Computed values

crystal & symmetry & system & functional & remark & computed Eg (direct) [eV] & measured \\
\hline
orthorhombic SnSi5Ge6 & Pmm2 & +1.5% uniaxial strain along [010] & DFT (PBEsol) & doubtful: the gap is so narrow that the bands may be crossed or inverted & 0.097 & - \\
HfSiC2 & P3m1 & - & PW91 & - & 1.218 & - \\
ZnTeO4 & - & nanosheet, on the lattice of ZnWO4 & HSE06@PBE & - & 4.004 & - \\
cubic barium dichloride & - & +1.5% uniaxial strain along [001], other dimensions held & DFT (PBEsol) & - & 5.473 & - \\
orthorhombic NaO (disodium peroxide) & Immm & - & DFT (PBEsol) & - & 2.044 & - \\
SnSi & F-43m & -4.5% biaxial strain in the (111) plane, other dimensions held & DFT (PBEsol) & doubtful: the gap is so narrow that the bands may be crossed or inverted & 0.918 & - \\
monoclinic ordered In0.75Al0.25P & Pm & on the lattice of In3AlAs4 & HSE06@PBE & - & 1.204 & In0.75Al0.25P (alloy, P63mc): band gap 2.05 eV (nanostructure, 300 K, cathodoluminescence) \\
FeSi-type ruthenium monosilicide & P213 & - & RPBE & - & 0.315 & band gap 0.26 eV (electrical transport) \\
monoclinic YSc4AlN6 & Pm & +1.2% shear strain between [001] and [010] & HSE06 hybrid DFT & - & 1.159 & - \\
rhombohedral Na2SbNbO6 & R-3 & - & HSE06@PBE & - & 4.746 & - \\
willemite-II trisilicon tetranitride & - & - & PBE0@PBE & - & 6.376 & Si3N4 (Fd-3m): band gap 5.05 eV \\
rhombohedral LaYAl2O6 & R32 & - & DFT (PBEsol) & - & 4.467 & - \\
ordered Sn0.5Ge0.5Se2 & - & nanosheet & DFT (PBEsol) & - & 0.370 & - \\
trigonal YLuAl2O6 & P-3m1 & - & HSE06@PBE & - & 5.750 & - \\
monoclinic ScInAl2O6 & Cm & - & r2SCAN meta-GGA & - & 4.260 & - \\
wurtzite zinc(II) sulfide & P63mc & started as wurtzite & HSE06@PBE & - & 3.490 & band gap 3.91 eV (2H, 2 K, gap at Gamma) \\
monoclinic ordered PbS0.5Te0.5 & Pm & - & r2SCAN meta-GGA & - & 0.786 & - \\
rhombohedral B6P (boron subphosphide) & R-3m & - & HSE06 hybrid DFT & - & 3.484 & - \\
hexagonal ordered InTe0.5Se0.5 & P-6m2 & +3% biaxial strain in the (0001) plane & HSE06 hybrid DFT & - & 0.158 & - \\
α-germanium monotelluride & - & -2% biaxial strain in the (0001) plane & HSE03 & - & 0.529 & - \\
Sc3In2N5 & R-3m & -0.75% biaxial strain in the (0001) plane & HSE06 hybrid DFT & - & 3.046 & - \\
monoclinic AlBN2 & Cm & - & HSE06 hybrid DFT & - & 4.141 & - \\
monoclinic ordered SnGe0.5Si1.5N4 & Pm & -3% biaxial strain in the (001) plane & HSE06@PBE & - & 3.335 & - \\
Cs2SiSe3 & C2/m & +5.4% shear strain between [001] and [010] & GW (G0W0@PBE) & - & 3.937 & - \\
Bi2OSe2 & - & nanosheet, on the lattice of Bi2OS2 & HSE06@PBE & - & 1.797 & - \\
trigonal In3P2As & P3m1 & +1% biaxial strain in the (0001) plane & PBE0 & - & 1.814 & - \\
α-trilithium nitride & - & +1.5% biaxial strain in the (10-10) plane & DFT (PBE) & - & 1.197 & - \\
monoclinic SnZnO2 & Pm & at 6 GPa & HSE06 hybrid DFT & doubtful: the gap is so narrow that the bands may be crossed or inverted & 0.749 & - \\
monoclinic SnF4 (tin tetrafluoride) & P2/c & - & PBE0 & - & 6.332 & - \\
hexagonal ordered InGa0.5Al0.5O3 & P-6m2 & +3% uniaxial strain along [11-20] & PBE+D4 & - & 2.374 & - \\
antifluorite dirubidium oxide & - & - & DFT (PBE) & - & 1.887 & - \\
orthorhombic ordered Ba0.5Sr0.5Hf0.5Ti0.5O3 & Pmm2 & - & HSE06 hybrid DFT & - & 4.110 & - \\